Computed values

We ran GGA-PBEsol on Al2GaP2As [No. 119] (remark: doubtful) and found that its mean electron mass is 0.33 electron masses.
We ran GGA-PBE on anatase TiO2 and found that its hole mass (harmonic mean over directions) is 1.489 m_e. In experiments on it, the hole mass is 0.8 m_e (anatase, 298 K).
We ran GGA-PBEsol on rocksalt YAs [No. 225] and found that its volume is 23.8 Å³ per atom. In experiments on YAs (Fm-3m), the volume is 24.21 Å³/atom (diffraction).
We ran GGA-PBE on CrB-type NbB [No. 63] (+1.12% shear strain between [010] and [001]) and found that its density of states within about 0.2 eV of the Fermi level is 0.234 states/eV per atom and its mean Fermi velocity is 5.991 10⁵ m/s.
We ran PBE+SOC on antifluorite SnMg2 [No. 225] (+3% biaxial strain in the (001) plane) and found that its density of states within about 0.2 eV of the Fermi level is 0.110 states/eV per atom.
We ran GW (G0W0@PBE) on zincblende ZnS [No. 216] (-0.75% uniaxial strain along [111]) and found that its calculated smallest direct gap is 3.365 eV. In the lab, unstrained ZnS (zincblende, F-43m) shows a band gap of 3.54 eV (300 K, direct).
When rhombohedral YOF [R-3m] (at 10 GPa) is calculated with GGA-PBEsol, the lattice constant a is 3.693 Å, the lattice constant c is 18.32 Å, the density is 5.707 g/cm³, the mean distance to the nearest neighbour is 2.245 Å, the shortest distance from O to its first shell of neighbours is 2.200 Å and the longest distance from O to its first shell of neighbours is 2.219 Å. In experiments on YOF (rhombohedral, R-3m) at ambient pressure, the density is 5.23 g/cm³ (powder, X-ray density, X-ray diffraction). In experiments on YOF (β, rhombohedral, R-3m) at ambient pressure, a = 3.826, c = 18.966 Å.
When face-centered cubic Zr is calculated with PET-OMat-S (machine-learned potential), the energy relative to the hcp structure is 33.37 meV/atom.
When PtZrGe [No. 216] (at 3 GPa) is calculated with PET-OMAD-S (machine-learned potential), the volume is 18.9 Å³ per atom. In experiments on PtZrGe (Pnma) at ambient pressure, the volume is 16.91 Å³/atom (295 K, diffraction).
When NaH [Fm-3m] is calculated with GGA-PBE, the Poisson's ratio (Hill average) is 0.175, the longitudinal speed of sound in a polycrystal is 5.905 km/s, the transverse speed of sound in a polycrystal is 3.705 km/s and the elastic Debye temperature is 502.5 K.
We ran r²SCAN on zincblende GaAs [No. 216] (at 8 GPa) and found that its calculated band gap is 1.57 eV. In the lab, GaAs (zincblende, F-43m) at ambient pressure shows a band gap of 1.4 eV.
When zincblende ZnSe [No. 216] (+1% uniaxial strain along [001]) is calculated with PET-OMat-S (machine-learned potential), the energy relative to the unstrained cell is 0.363 meV/atom and the uniaxial stress, positive in tension is 0.492 GPa.